Calculations on a (112̄0)-oriented surface of CoFe [R3̄m] (film thickness 5.1 Å) with LDA yield a work function φ of 3.8 eV.
With PBEsol, we obtain for a 2D sheet of Al₂InGaSe₄ (remark: doubtful) an ionization energy of 5.9 eV.
With r2SCAN, we obtain for a 2D sheet of TiPS₃ [R3̄] (N = 3 layers) an electronic DOS g(EF) of 0.252 states/eV per atom and a spin polarization P close to the Fermi level of -82.53 %.
Calculations on a (110)-oriented surface of zinc blende SiGe (9.8 Å thick hydrogen-passivated film) with PBEsol yield an EA of 3.5 eV.
Calculations on a sheet of Hf3ZrSSe7 [Cm] (2 layers) with rev-vdW-DF2 yield an EA of 5.3 eV.
With SCAN, we obtain for OsRu3GeSn3 [P1] (remark: doubtful: it includes the strain energy of another functional's geometry) an enthalpy of formation of 0.0 eV/atom.
With PET-OMAD-S (machine-learned potential), we obtain for an Au dopant on an Ag site (next to 12 Ag) in LiAg₇ [Fm3̄m] (site fraction 1/28) a substitutional energy of -0.2 eV.
With r2SCAN, we obtain for CoCu₂ [I4/mmm] (remark: doubtful: it includes the strain energy of another functional's geometry) an enthalpy of formation of 0.1 eV/atom.
With PBE, we obtain for a neutral Li interstitial in rock-salt ScAs [Fm-3m] (32-atom cell, Sc-rich) a defect formation energy of 0.5 eV.
Calculations on a N dopant on an O site in HZO [I4₁/a] (12.5% N-doped) with PBEsol yield a net μ_spin per cell of 1 μ_B and a largest atomic spin magnetic moment of 0.608 μ_B.
Calculations on Al₅InGa₂Te₃Se₅ [Pm] with LDA (remark: doubtful: it includes the strain energy of another functional's geometry) yield an energy of mixing ΔE_mix (reference states: In₆Ga₂Te₃Se₅ and Al₆Ga₂Te₃Se₅, both in space group Pm) of -3.338 meV/atom.
Calculations on Be6TeS5 [Cm] with PBEsol (remark: doubtful) yield a directional harmonic mean hole mass ⟨1/mh*⟩⁻¹ of 0.435 mₑ.
Calculations on a (110)-oriented surface of zinc blende gallium arsenide [F4̄3m] (film thickness 8.1 Å) with PBEsol yield an EA of 3.8 eV. In the lab, the (110) surface of GaAs (F-43m) shows an electron affinity of 4.07 eV (single crystal, (110) face, photoelectric threshold minus gap).
Calculations on a (100)-oriented surface of alpha-cristobalite silica (film thickness 7.6 Å) with HSE06@PBE yield an EA of 1.9 eV. Experimentally, SiO2 (phase not stated) has an electron affinity of 0.9 eV.
Calculations on InAlSSe [Pm] with MACE-MPA-0+D3(BJ) (machine-learned potential) yield a volume of 26 Å^3/atom.
Calculations on a (101̄0)-oriented surface of CoCu [P3̄m1] (film thickness 6.4 Å) with PBEsol yield a work function φ of 4.8 eV.
Calculations on a 2D sheet of Hf₄ZrSe₁₀ [C2/m] (N = 2 layers) with vdW-DF-C09 (remark: doubtful) yield an electron band mass of 0.38 mₑ.
With r2SCAN, we obtain for a neutral Si vacancy in beta-Si3N4 [P63/m] (28-atom cell) a largest atomic spin magnetic moment of 0.736 μ_B.
Calculations on the (100) surface of CaMnBi2 [P4/nmm] (6.8 Å film) with PBE (remark: not the ground state) yield an electronic DOS in a window of about ±0.2 eV centered on the Fermi energy of 0.678 states/eV per atom, a spin polarization P close to the Fermi level of 0.54 % and a largest atomic spin magnetic moment of 3.082 μ_B.
Calculations on 2H β-gallium selenide with r2SCAN+D3(BJ) yield a theoretical direct band gap of 1.446 eV. In the lab, GaSe (P63/mmc) shows a smallest direct gap of 1.97 eV (powder, diffuse reflectance).
With PBE, we obtain for a neutral As vacancy in TaNbAsP [Imm2] (36-atom cell, from the pure elements) (remark: doubtful: it includes the strain energy of another functional's geometry) a defect formation energy of 3.5 eV.
With MACE-MPA-0 (machine-learned potential), we obtain for RuNiSi₄ [C2/m] a B0 of 169 GPa.
With PBE, we obtain for lanthanum yttrium oxide [P3m1] a lattice parameter along the a axis of 3.812 Å, a unit-cell edge length c of 6.049 Å, a mass per unit volume of 6.018 g/cm3, an average nearest-neighbor distance of 2.329 Å and a shortest interatomic distance d_min of 2.221 Å.
With PBE0@PBE, we obtain for the (100) surface of HfGeO4 [Cmmm] (6.5 Å film) a theoretical direct band gap of 4.341 eV.
Calculations on Hf3VO8 [C2/m] with r2SCAN (remark: doubtful: it includes the strain energy of another functional's geometry) yield an enthalpy of formation of -3.4 eV/atom.
Calculations on a 2D sheet of AgBiAsCl [R3m] (N = 2 layers) with PBE+D3(BJ) yield a cleavage energy of 1.1 J/m².
Calculations on a (112̄0)-oriented surface of Al₂AsSb [P3m1] (film thickness 8.4 Å) with HSEsol yield an ionization energy of 5.6 eV.
With PBEsol, we obtain for a (110)-oriented surface of rutile titanium dioxide (film thickness 6.5 Å) an ionization energy of 7.5 eV. Experimentally, the (110) surface of TiO2 (P42/mnm) has an ionisation energy of 7.67 eV (single crystal, (110) face, UPS work function plus XPS valence-band edge).
With LDA, we obtain for a sheet of AgP2SbSe6 [C2] (2 layers) a directional harmonic mean hole mass ⟨1/mh*⟩⁻¹ of 0.846 mₑ.
Calculations on a neutral missing Br atom in hafnium nitride bromide [Pmmn] (24-atom supercell, referenced to the pure elements) with SevenNet-l3i5 (machine-learned potential) (remark: doubtful: it includes the strain energy of another functional's geometry) yield a defect formation energy of 2.7 eV.
With WC, we obtain for LaY2AlO6 [R3] (remark: doubtful: it includes the strain energy of another functional's geometry) an enthalpy of formation of -3.3 eV/atom.
With HSE06@PBE, we obtain for a (101̄0)-oriented surface of Mg₃SSe₂ [P3̄m1] (film thickness 13.1 Å) a theoretical direct band gap of 1.782 eV.